DFT results

| Compound | Symmetry | Method | Bulk modulus B0 [GPa] | experiment |
|---|---|---|---|---|
| spinel ZnCr2S4 | Fd-3m | r2SCAN meta-GGA | 96 | bulk modulus 96 GPa (300 K, synchrotron powder XRD in a diamond anvil cell with helium) |
| Fe-Ni-Zn compound Fe2Ni9Zn | P4/mmm | r2SCAN meta-GGA | 204 | - |